Task: estimate the HSE06 result for Al7As2Sb5 (R3m) (-1% uniaxial strain along [11-20]).
Answer: unit-cell parameter a 4.267 angstrom, lattice constant c 73.31 angstrom, theoretical density 4.111 g cm⁻³, mean nearest-neighbour (NN) spacing 2.573 angstrom, shortest As–X distance (X in the first shell) 2.469 angstrom and distance from arsenic to the furthest atom in its first coordination sphere 2.568 angstrom

Q: What does r2SCAN give for Ga2AlAs3 (C222)?
A: The unit-cell parameter a is 5.672 angstrom, the unit-cell parameter b is 17.02 angstrom, the lattice constant c is 5.670 angstrom, the theoretical density is 4.748 g cm⁻³ and the mean nearest-neighbour (NN) spacing is 2.455 angstrom.

As measured, VP (P63/mmc) has a = 3.18, c = 6.22 Å (powder X-ray diffraction) and a density of 4.7 g/cm³ (NiAs type, 298 K).
Q: What does r2SCAN give for NiAs-type vanadium monophosphide (P6_3/mmc) (started as NiAs type)?
A: The unit-cell parameter a is 3.149 angstrom, the lattice constant c is 6.186 angstrom, the theoretical density is 5.120 g cm⁻³, the mean nearest-neighbour (NN) spacing is 2.387 angstrom and the minimum V–neighbor distance d_min is 2.387 angstrom.

Task: estimate the rVV10 result for yttrium monochloride (YCl) (C2/m).
Answer: unit-cell parameter a 6.461 angstrom, unit-cell parameter b 3.730 angstrom, lattice constant c 9.528 angstrom, theoretical density 3.693 g cm⁻³, mean nearest-neighbour (NN) spacing 2.787 angstrom and average distance from Y to its 3 nearest neighbors 2.787 angstrom